{"formula": "monoclinic Zn₈Se₂Te₅S", "sg": "Pm", "xc": "DFT (PBE)", "volume [Å3/atom]": 26.6}
{"formula": "tetragonal ZrMoTe₈", "sg": "P422", "xc": "SevenNet-l3i5 (machine-learned potential)", "volume [Å3/atom]": 31.0}
{"formula": "monoclinic HfO₂", "expt.": "volume = 11.53 Å³/atom (diffraction)", "xc": "DFT-LDA", "volume [Å3/atom]": 11.1}
{"formula": "tetragonal RuAl₂", "sg": "I4/mmm", "xc": "PET-MAD-S 1.6 (machine-learned potential)", "volume [Å3/atom]": 13.8}